Simulation summary

formula	symmetry	system	theory	remark	result	expt.
Co2Ru	P-3m1, No. 164	-	AM05	-	density of states within about 0.2 eV of the Fermi energy 1.517 states/eV per atom; average band velocity magnitude at E_F 3.115 10⁵ m/s; spin polarization near the Fermi level -25.19 %; maximum spin magnetic moment on a single atom 1.495 Bohr magnetons	-
CGe2Si3	P3m1, No. 156	Si_C[0] center, 24-atom supercell	DFT-LDA	-	mean outward relaxation of the nearest neighbours around the defect 0.345 Å; largest displacement of a host atom 0.345 Å	-
WSSe	Imm2	sheet, 2 layers	PBE+D3(BJ)	-	energy of cleavage 0.6 J/m^2	-
Ag2O4SiZn	Pc, No. 7	Ge_Si center, 1 out of 4	r2SCAN meta-GGA	-	length of lattice vector a 5.490 Å; b-axis lattice constant 5.489 Å; c lattice constant 8.826 Å; ΔV_atom/V_atom 1.438 %	-
vacancy-ordered double perovskite cesium tin(IV) iodide	-	(111) surface plane, t_film = 20.9 Å	PBE0@PBE	-	theoretical min. direct gap 1.837 eV	-
Au (gold)	-	Ag_Au center, 1 out of 27	WC	doubtful	density of states within about 0.4 eV of the Fermi energy 0.343 states/eV per atom	-
F2HNa3	C2/m, No. 12	-	PET-MAD-S 1.6 (machine-learned potential)	-	Hill-averaged shear modulus G_H 30.01 GPa; modulus of elasticity (Hill average) 71.12 GPa; Poisson's ratio (Voigt–Reuss–Hill average) 0.185; longitudinal sound velocity v_l (polycrystalline) 5.692 km s⁻¹; transverse elastic wave velocity in the polycrystal 3.539 km s⁻¹; elastic-constant Debye temperature T_D 500.8 K	-
C3NTi4	R-3m, No. 166	-	DFT (PBEsol)	-	length of lattice vector a 3.022 Å; c lattice constant 29.57 Å; theoretical density 5.145 g/cm³; mean distance to the closest neighbouring atom 2.121 Å; minimum nearest-neighbour distance 2.107 Å	-
ordered Ge1.5Si1.5N4	P-6, No. 174	S_N center (next to 3 Ge), 1 out of 16	PET-OMat-S+D3(BJ) (machine-learned potential)	-	substitution energy E_sub 2.2 eV	-
Mg3Cd	P63/mmc	(10-11) surface, 14.9 Å film	PET-OMAD-S (machine-learned potential)	-	surface energy per unit area 0.8 J/m^2	-
alpha-SnO	P4/nmm	Ga substituting for Sn, under -0.75% of biaxial strain in the (001) plane, 1 in 16	PBE+D3(BJ)	-	substitution energy E_sub 0.6 eV	-
Ni2Pd4Sn3	Amm2, No. 38	-	r2SCAN meta-GGA	-	density of states within about 0.4 eV of the Fermi energy 0.330 states/eV per atom	-
HfSe2 (hafnium diselenide)	P-3m1, No. 164	Sb_Se center, -3% biaxial strain in the (0001) plane, 1/18 doping	PBE+D3(BJ)	-	substitution energy E_sub 2.3 eV	-
Sn2Ge3Si3	R3m	Ga substituting for Ge (next to 1 Si and 3 Sn), 16.7% Ga	DFT (PBEsol)	-	density of states within about 0.4 eV of the Fermi energy 0.137 states/eV per atom	-
4H-silicon carbide	-	(10-10) surface plane, H-capped slab of thickness 8.0 Å	DFT-LDA	-	theoretical min. direct gap 2.680 eV	bulk SiC (3C, F-43m): smallest direct gap 6.0 eV (298 K)
ordered K0.25Na0.75Au2	P3m1, No. 156	-	PBE+D3	doubtful: it includes the strain energy of another functional's geometry	enthalpy of formation -0.2 eV/atom	-
TiMoS2Se2	P3m1	neutral Mo vacancy (next to 3 S and 3 Se), 36-atom cell	PBE+D3(BJ)	-	density of states within about 0.4 eV of the Fermi energy 0.495 states/eV per atom	-
hexagonal lithium antimonide	P63/mmc, No. 194	-	RPBE+D3	-	average volume per atom 19 Å3/atom	volume 19.88 Å³/atom (diffraction)
BeZnSTe	R3m	(11-20) surface, 7.8 Å film	r2SCAN meta-GGA	-	ionization energy 5.6 eV	-
Al2Ru	I4/mmm, No. 139	(100) surface plane, t_film = 6.3 Å	TPSS	doubtful: it includes the strain energy of another functional's geometry	surface energy per unit area 2.7 J/m^2	-
IrK4O4	I4/m, No. 87	-	DFT (PBEsol)	doubtful	maximum spin magnetic moment on a single atom 1.107 Bohr magnetons	-
ordered Sn0.125Ge0.25Si0.625	Amm2, No. 38	-	DFT (PBEsol)	-	bulk modulus 77 GPa	-
AlGaNP	R3m, No. 160	V_P[0] center, 28-atom cell, chemical potentials of the pure elements	DFT (PBEsol)	doubtful: it includes the strain energy of another functional's geometry	energy of formation 1.8 eV	-
W2MoN3	P-6m2	Ta substituting for W, 1 in 8	DFT (PBEsol)	-	density of states within about 0.4 eV of the Fermi energy 0.437 states/eV per atom	-
InO4ScZn	R3m, No. 160	Zn_In[0] center, 28-atom supercell	r2SCAN meta-GGA	-	theoretical widest band gap in the vicinity of the Fermi level 2.566 eV; theoretical gap between the highest occupied and lowest unoccupied levels 0.000 eV	-
pyrite-type OsS2	Pa-3	(001) surface, 5.6 Å film	r2SCAN meta-GGA	-	mean distance to the closest neighbouring atom 2.261 Å; extent of the slab's atomic coordinates along the surface normal 4.080 Å; minimum nearest-neighbour distance 2.258 Å	-
LiGaTe2 (lithium gallium telluride)	R3m, No. 160	V_Te[0] center (next to 1 Ga and 3 Li), 28-atom supercell	DFT (PBEsol)	-	density of states within about 0.4 eV of the Fermi energy 0.059 states/eV per atom	-
Cd3In2O8Sn	Cm, No. 8	-	HSE06@PBE	-	theoretical E_gap 1.7 eV	-
Ga4Mn	Im-3m, No. 229	Ga_Mn[0] center, supercell of 30 atoms, under manganese-rich conditions	SCAN	doubtful: it includes the strain energy of another functional's geometry	energy of formation 3.6 eV	-
wurtzite beryllium oxide	-	(10-10) surface plane, t_film = 4.7 Å	AM05	-	ionization energy 7.4 eV	-
ordered Hf0.5Zr0.5O2	I41/a, No. 88	O_i[0] center, 24-atom supercell	r²SCAN+rVV10	-	theoretical widest band gap in the vicinity of the Fermi level 4.582 eV; theoretical gap between the highest occupied and lowest unoccupied levels 4.582 eV	-
PtCu	P4mm	(110) surface, 7.7 Å film	DFT (PBE)	-	density of states within about 0.2 eV of the Fermi energy 0.748 states/eV per atom	-